RbMnTe2 (I-4m2): calculated and measured properties

Lattice constant c: calculated: PBEsol 14.18 Å; PBE 14.8 Å | experiment: 15.055 Å (single crystal, single-crystal X-ray diffraction)
Lattice constant a: calculated: PBE 4.366 Å; PBEsol 4.32 Å | experiment: 4.539 Å (single crystal, single-crystal X-ray diffraction)